AlGaMg (Imma, No. 74) was studied in PET-OMAD-S (machine-learned potential), where its mean atomic volume equals 18.4 Å³ per atom.

Within r2SCAN, ordered Cs0.5K0.5GeF3 (Pm, No. 6) is found to have a mean atomic volume of 20.3 Å³ per atom.

Within revTPSS, YTi2N3 (I4/mmm) (at 1.5 GPa) is found to have a mean atomic volume of 11.2 Å³ per atom.

Sc3Y2N5 (C2/m, No. 12) was studied in PBEsol, where its mean atomic volume equals 12.5 Å³ per atom.

Within r2SCAN+D3(BJ), Zr3S3SeTe2 (Cm) (+3% biaxial strain in the (001) plane) is found to have a mean atomic volume of 27.5 Å³ per atom.

Cd2HgSe3 (Cc) (+1.5% biaxial strain in the (001) plane) was studied in Stillinger-Weber (force field), where its mean atomic volume equals 28.4 Å³ per atom.

TaAlBa2O6 (Fm-3m, No. 225) was studied in PBEsol, where its mean atomic volume equals 12.5 Å³ per atom.

Within WC, Ag2KPTe4 (I-42m, No. 121) is found to have a mean atomic volume of 31.3 Å³ per atom.

SnInY2 (Amm2, No. 38) was studied in PET-OMAD-S (machine-learned potential), where its mean atomic volume equals 26.8 Å³ per atom.

Within PBEsol, HfY2C3 (I4/mmm, No. 139) is found to have a mean atomic volume of 14.5 Å³ per atom.

ordered Mg0.5Zn0.5O (R3m, No. 160) was studied in r2SCAN, where its mean atomic volume equals 11.8 Å³ per atom.

Within r2SCAN+SOC, ordered In0.25Al0.75As0.25Sb0.75 (P3m1, No. 156) is found to have a mean atomic volume of 29.1 Å³ per atom.

Within r2SCAN, Zn2Cd4Se3STe2 (C2, No. 5) is found to have a mean atomic volume of 28.0 Å³ per atom.

GaCuSTe (P-3m1, No. 164) was studied in rVV10, where its mean atomic volume equals 24.2 Å³ per atom.

Within PBEsol, D022 Mn3Ge (remark: not the ground state) is found to have a mean atomic volume of 11.5 Å³ per atom.

Within PBEsol, NbFeCoSi (F-43m) is found to have a mean atomic volume of 12.2 Å³ per atom.

Mg2BaP2 (I4/mmm, No. 139) was studied in r2SCAN, where its mean atomic volume equals 24.0 Å³ per atom.

Within r2SCAN+D3(BJ), LiNa2Sb (P6_3/mmc, No. 194) is found to have a mean atomic volume of 24.9 Å³ per atom.

RbH2PO3S (Cm, No. 8) was studied in MACE-MPA-0 (machine-learned potential), where its mean atomic volume equals 16.2 Å³ per atom.

SnSTe (P6_3mc, No. 186) (+2% uniaxial strain along [1-100]) was studied in r2SCAN+D3(BJ), where its mean atomic volume equals 27.3 Å³ per atom.

Within HSE06, Mg3BaO4 (Pm-3m, No. 221) is found to have a mean atomic volume of 13.5 Å³ per atom.

AlCuBaSi2 (I-4m2, No. 119) (+1.6% uniaxial strain along [001]) was studied in LDA, where its mean atomic volume equals 18.9 Å³ per atom.

Within LAK, K4CdAs2 (R-3m) is found to have a mean atomic volume of 39.0 Å³ per atom. Experiment gives it a volume of 38.42 Å³/atom (diffraction).

Cu6S2Se (I4/mmm, No. 139) was studied in HISS, where its mean atomic volume equals 15.1 Å³ per atom.

Within MACE-MPA-0 (machine-learned potential), BiAlTe2 (C2/c, No. 15) is found to have a mean atomic volume of 30.8 Å³ per atom.

SnGeSeTe (P21/m) was studied in LDA, where its mean atomic volume equals 26.4 Å³ per atom.

Within PBEsol, Al3CuAg2W2 (P4mm, No. 99) is found to have a mean atomic volume of 15.0 Å³ per atom.

Bi2O2Se (I4/mmm, No. 139) (-1.5% biaxial strain in the (110) plane) was studied in PET-MAD-S 1.6 (machine-learned potential), where its mean atomic volume equals 18.2 Å³ per atom. Experimentally, unstrained Bi2O2Se (I4/mmm) has a volume of 18.49 Å³/atom (diffraction).

HfCaN2 (R-3m, No. 166) was studied in PET-MAD-S 1.6 (machine-learned potential), where its mean atomic volume equals 12.9 Å³ per atom.

InAl2P2Bi (I-4m2) was studied in LDA, where its mean atomic volume equals 25.1 Å³ per atom.

ZnSnPAs (R3m) was studied in PBEsol, where its mean atomic volume equals 23.6 Å³ per atom.

Within r2SCAN, Mn3FeNi2 (P4/mmm) (+3% biaxial strain in the (110) plane) is found to have a mean atomic volume of 12.9 Å³ per atom.